PBE predicts that GeSiW(110) surface [I4mm] (11.5 Å thick film) has a calculated E_g of 0.0 eV.
PBEsol predicts that B11 TiAg [P4/nmm] has a calculated E_g of 0.0 eV.
PBEsol predicts that GeHfO8SiZr [I-4m2] has a calculated E_g of 4.9 eV.
GW (G0W0@PBE) predicts that NaBaSrO6Cl [F-43m] has a calculated E_g of 3.3 eV.
WC gives Al9Pt2(001) surface [P2_1/c] (13.2 Å thick film) a calculated E_g of 0.0 eV.
LDA gives a sheet of WMoTe4 [Pmma] (3 layers) a calculated E_g of 0.9 eV.
r²SCAN+D3(BJ) predicts that a sheet of ordered Zn0.75Cd0.25Cl2 [R-3m] (1 monolayer) has a calculated E_g of 5.1 eV.
HSE06 predicts that rutile GeO2(100) surface [P4_2/mnm] (9.0 Å thick film) has a calculated E_g of 3.7 eV. As measured, bulk GeO2 (rutile, P42/mnm) has a band gap of 4.68 eV (10 K, optical absorption).